WC gives beta-USi2 (P6/mmm) a magnetic moment of 0.49 Bohr magnetons per atom.
optPBE-vdW gives MnCo4Al5 (#123) (in the MnCo4Ga5 lattice) a magnetic moment of 0.23 Bohr magnetons per atom.
GGA-PBEsol predicts that TiPt2CoGe2 (#187) (P = 9 GPa) has a magnetic moment of 0.11 Bohr magnetons per atom.
GGA-PBEsol predicts that LuVNO (#123) (+1.5% biaxial strain parallel to (001)) has a magnetic moment of 0.00 Bohr magnetons per atom.
HSE06 predicts that cubic Mn2FeGa (remark: doubtful) has a magnetic moment of 0.29 Bohr magnetons per atom. Experiment gives Mn2FeGa (tetragonal Heusler (D0_22-type), I4/mmm) a saturation moment per atom of 0.1775 μB (5 K, magnetometry).
r²SCAN predicts that MnAlPb (#129) (in the MnAlGe lattice) has a magnetic moment of 0.62 Bohr magnetons per atom.
GGA-PBEsol gives Ag7Co3 (#12) a magnetic moment of 0.50 Bohr magnetons per atom.
GGA-PBEsol gives Pt2VNiGe2 (#115) a magnetic moment of 0.30 Bohr magnetons per atom.
vdW-DF-cx gives MnFe2Ni (#123) (+1.6% biaxial strain parallel to (001)) (remark: doubtful) a magnetic moment of 0.75 Bohr magnetons per atom.
rMS-RPBEl gives MnFe4Pt3Pd4 (#47) (in the MnFe4Pt3Ni4 lattice) a magnetic moment of 1.50 Bohr magnetons per atom.
GGA-PBEsol predicts that Pb2FeTaO6 (#25) (+1% uniaxial strain parallel to [001]) (remark: not the ground state) has a magnetic moment of 0.40 Bohr magnetons per atom.
GGA-PBEsol predicts that Co4PtRh3 (#160) has a magnetic moment of 0.95 Bohr magnetons per atom.
WC gives GdCuOSe (P4/nmm) a magnetic moment of 1.75 Bohr magnetons per atom.
GGA-PBEsol gives HfFe6Ir (P4/mmm) a magnetic moment of 1.71 Bohr magnetons per atom.
TASK predicts that PrSCl (#129) (shear strain of +3.6% between the [110] and [001] directions) has a magnetic moment of 0.67 Bohr magnetons per atom.
WC predicts that MoO2 (#205) (in the RuO2 lattice) has a magnetic moment of 0.51 Bohr magnetons per atom.
TM gives CrAu3 (Pm-3m) (+1% biaxial strain in the (001) plane) a magnetic moment of 1.12 Bohr magnetons per atom.
WC predicts that Cs2FeBrF6 (#139) (ferromagnetic configuration) has a magnetic moment of 0.50 Bohr magnetons per atom.
GGA-PBEsol gives Zr4Ir2Co (#166) (-2% biaxial strain parallel to (0001)) a magnetic moment of 0.12 Bohr magnetons per atom.
HSE06 gives VMnPd6 (#123) a magnetic moment of 0.86 Bohr magnetons per atom.
mTASK predicts that MnFe3 (#59) has a magnetic moment of 2.93 Bohr magnetons per atom.
LDA predicts that MnPt3Ni4 (#123) (+1% biaxial strain parallel to (001)) (remark: not the ground state) has a magnetic moment of 0.59 Bohr magnetons per atom.
HSE06+D3(BJ) gives CuS2C2O6F6 (#2) (-1% uniaxial strain parallel to [010]) a magnetic moment of 0.06 Bohr magnetons per atom.
GGA-PBEsol gives MnAuLi (#107) (parallel spins) a magnetic moment of 1.35 Bohr magnetons per atom.